Calculated properties

Crystal; Space group; System; Theory; Remark; Result; measured
HgSe2; Pa-3; -; hybrid DFT (HSE06); -; calculated direct gap Eg^dir 0.23 eV; -
ScMoC2; No. 166; -; DFT (PBEsol); -; cell volume per atom 10.8 Å^3/atom; -
cadmium telluride; -; -; r²SCAN+rVV10; -; formation energy per atom -0.52 eV atom⁻¹; formation enthalpy = -24.3 kcal/mol (298 K)
W3Tc; Fm-3m; -; DFT (r2SCAN); -; calculated band gap Eg 0.00 eV; -
ThSnS; No. 129; (101)-oriented surface; r²SCAN+rVV10; -; E_surf 1.07 J m-2; -
MnFe8Rh3; Pmmm; (113) surface; DFT (r2SCAN); -; work function Φ 4.66 eV; -
ScPt2B; No. 180; -; DFT (r2SCAN); -; formation energy per atom -1.01 eV atom⁻¹; -
CsSbAs; No. 12; -; r²SCAN+rVV10; -; incompressibility 22 GPa; -
Ta11CoSi4; No. 2; -; DFT (r2SCAN); the magnetic order is undecided; "maximum magnetic moment on an individual atom 1.41 μ_B; magnetisation μ0M 0.07 T; absolute DOS spin polarization at EF 2 %; energetic preference for ferromagnetism over the lowest-lying alternative ordering 1 meV per magnetic atom"; -
trirutile magnesium antimonate; -; temperature: 300; Boltzmann equation in r²SCAN; -; "average lattice thermal conductivity at 300 K from the Boltzmann transport equation with r2SCAN 29.40 W/m-K; r2SCAN phonon thermal conductivity κph in the direction of poorest heat conduction at 300 K 27.6 W/m-K; max-to-min anisotropy ratio of the phonon thermal conductivity at 300 K from r²SCAN BTE calculations 1.19; mean phonon Γ/ω at 300 K (r2SCAN BTE) 0.71 %; coherence fraction κC/(κP + κC) at 300 K from r2SCAN BTE calculations 1.03 %"; -
YNbN2; No. 160; -; r²SCAN, at 300 K with vibrations; -; vibrationally corrected r²SCAN volume at 300 K 12.45 Å^3/atom; -
InGa4AlN6; No. 25; temperature: 300, bands: hse06, carriers: holes, doping: 19; derived from HSE06 and from r²SCAN's bands fitted to HSE06's (with spin-orbit coupling); -; calculated band gap including spin-orbit coupling 2.42 eV; -
MgAl2Nb4O10; Pnnm; temperature: 300; Boltzmann equation in r²SCAN; -; "average lattice thermal conductivity at 300 K from the Boltzmann transport equation with r2SCAN 34.12 W/m-K; minimum principal component of κph(300 K) from the BTE at the r²SCAN level 5.66 W/m-K; max-to-min anisotropy ratio of the phonon thermal conductivity at 300 K from r²SCAN BTE calculations 10.04; mean phonon Γ/ω at 300 K (r2SCAN BTE) 0.59 %; coherence fraction κC/(κP + κC) at 300 K from r2SCAN BTE calculations 1.04 %"; -
Si16BC14N; No. 111; -; an optimally tuned hybrid (PBE-based); -; "optimally tuned αSR 25.6 %; spread of the Wannier function used for tuning 1.98 Å²"; -
TiW6Re3; No. 166; -; DFT (r2SCAN); -; "width of the hyperbolic energy window 0.00 eV; C* 2; L* value 77; a* (+ red, − green) 0.00; CIELAB b* -2; minimum plasma energy over polarizations 3.58 eV"; -
AcPaO4; No. 141; (112)-oriented surface; DFT (r2SCAN); -; ionization energy 5.94 eV; -
CaY3O2N2; No. 166; -; DFT (r2SCAN); -; net spin moment 0.00 μB per atom; -
zinc arsenide; No. 142; -; r²SCAN+rVV10; -; cell volume per atom 19.9 Å^3/atom; Zn3As2 (Pn-3m): volume = 19.61 Å³/atom (diffraction)
covellite cupric sulfide; -; (21-30)-oriented surface; DFT (r2SCAN); -; work function Φ 5.35 eV; -
ferrous oxide; No. 40; -; r²SCAN+U; -; cell volume per atom 11.8 Å^3/atom; FeO (R-3m): volume = 10.05 Å³/atom (10 K, diffraction)
Hf5Ir3B; No. 193; -; DFT (PBEsol); -; incompressibility 189 GPa; -
In2MoS2; No. 187; -; vdW-DF-cx; -; cell volume per atom 21.4 Å^3/atom; -
PbZnTe2; No. 160; temperature: 600, bands: hse06, carriers: holes, doping: 19; perturbation theory (r²SCAN); -; electronic dielectric constant supplied to AMSET 10.4; -
Cd2SbAs; No. 29; temperature: 300; r²SCAN+rVV10; -; "r2SCAN Boltzmann-transport lattice thermal conductivity κl along the best-conducting direction at 300 K 1.27 W/m-K; isotropic average of the lattice thermal conductivity tensor at 300 K without isotopic disorder (phonon Boltzmann equation, r2SCAN meta-GGA) 1.10 W/m-K; 4-phonon to total scattering rate ratio for heat-carrying modes (phonon BTE, r2SCAN, 300 K) 15.0 %; Λ50 at 300 K (phonon BTE, r2SCAN) 63.8 nm; phononic thermal conductivity κph parallel to the crystallographic a axis at 300 K from the BTE at the r2SCAN level 1.27 W/m-K; lattice thermal conductivity along the b axis at 300 K (BTE, r2SCAN) 1.00 W/m-K"; -
SnGeTe2; P21/m; -; r²SCAN+rVV10; -; formation energy per atom -0.13 eV atom⁻¹; -
CuMg4O5; C2; -; r²SCAN+U; -; "shear modulus of elasticity 104 GPa; E 259 GPa"; -
Ag3Au3In; No. 146; -; DFT (r2SCAN); -; cell volume per atom 18.0 Å^3/atom; -
Li3Nb2Mo2Ru4GaGe3; No. 8; -; hybrid DFT (HSE06); -; formation energy per atom -0.44 eV atom⁻¹; -
MgTeS3; No. 173; -; r²SCAN+rVV10; -; "highest piezoelectric coupling k² for thickness-longitudinal vibration 17.1 %; d33,max 16.6 pC/N; e33,max 0.91 C m⁻²; maximum effective transverse piezoelectric coefficient e31,f 0.12 C m⁻²; maximum longitudinal piezoelectric voltage coefficient 178.3 mV m/N; maximum energy harvesting figure of merit e31,f²/ε 0.2 GPa"; -
La3RuN5; No. 130; -; r²SCAN+rVV10; -; "theoretical density 7.02 g/cm3; E_coh 5.90 eV atom⁻¹; DOS at the Fermi level 0.051 per eV per atom"; -
Cs2Hf2Ge3Ta2O16; No. 35; (110)-oriented surface; DFT (r2SCAN); -; E_surf 1.02 J m-2; -
Mg2Si5O12; Pmma; -; DFT (r2SCAN); -; "theoretical density 2.29 g/cm3; E_coh 6.21 eV atom⁻¹"; -